DFT results

Within r2SCAN+rVV10, In3SbSe2 (space group No. 38) is found to have a V/N of 34.6 A^3/atom.
In experiments on Cs6GaSb3 (P21/m), the volume is 44.01 Å³/atom (diffraction). Within HSE06+D3, Cs6GaSb3 (space group No. 11) is found to have a V/N of 41.1 A^3/atom.
Within r²SCAN, sodium azide (space group No. 58) is found to have a V/N of 13.9 A^3/atom.
Within PBE0, Sr2Br3F13 (space group P-1) is found to have a V/N of 20.4 A^3/atom.
Within r²SCAN, Na5(CN2)2(N3) (space group No. 139) is found to have a V/N of 13.0 A^3/atom.
Within r²SCAN, CaYHf2N4 (space group No. 166) is found to have a V/N of 12.9 A^3/atom.
CaPrMgFeO6 (space group No. 4) was studied in r²SCAN, where its V/N equals 11.1 A^3/atom.
Within r2SCAN+rVV10, Li6Cd5SnSb4 (space group No. 1) is found to have a V/N of 23.2 A^3/atom.
SnMoO2S2 (space group No. 156) was studied in r2SCAN+rVV10, where its V/N equals 15.6 A^3/atom.
Ti4SiN3 (space group No. 166) was studied in r²SCAN, where its V/N equals 10.9 A^3/atom.
Tb2MgNi6Al7Si2 (space group No. 65) was studied in PBEsol, where its V/N equals 14.7 A^3/atom.
Ag8Nb9S17F (space group No. 186) was studied in r2SCAN+rVV10, where its V/N equals 19.2 A^3/atom.